Calculated properties

Formula, Symmetry, experimental value, Method, Average volume per atom [A^3/atom]
FeNi3Cu4, C2/m, -, r2SCAN, 11.1
Na2Mg(PO4)F, #60, volume = 11.78 Å³/atom (diffraction), r2SCAN, 11.5
Ca2Ru2Rh3B4, #69, -, r2SCAN, 13.7
MnGeAsO, #129, -, r2SCAN+rVV10, 16.5
Ca5Sb2Te2, #64, -, r2SCAN+rVV10, 31.1
Sr2Au4In3Ge, #115, -, r2SCAN, 24.3
Na2AuInCl6, P1, -, r2SCAN+rVV10, 25.0
Y5Rh2, #15, -, r2SCAN, 26.5
Co3Ti3Te2O16, #8, -, r2SCAN+U, 11.6
Ti4Ru3Al, Pmmm, -, r2SCAN, 14.7
Sc2CrC2, #12, -, r2SCAN, 13.6
K4CdCl6 (potassium hexachlorocadmate), #167, volume = 27.64 Å³/atom (diffraction), r2SCAN+rVV10, 27.8
CoP3O9, Pccn, -, r2SCAN+U, 12.5
Sc2Pd6Ga, #166, -, r2SCAN, 16.8
Zn3(PO4)2·H2O, P21/c, -, r2SCAN, 11.0
MgVPd4, #123, -, r2SCAN, 14.9
Sr2NpVO6, #14, -, r2SCAN+U, 13.6
Pt3Cu6Au, P21/m, -, r2SCAN, 13.3
Ag4Au5Ge, #123, -, r2SCAN, 17.5
LuPd5P, #123, -, r2SCAN, 15.9
ordered Ga1.5Al0.5Cl3, #36, -, r2SCAN+rVV10, 28.0
Sr11CaSb9, #45, -, r2SCAN+rVV10, 34.8
Mg2Ag7Sn2, #12, -, r2SCAN, 19.6
FrTl3Cl4, #65, -, r2SCAN+rVV10, 35.0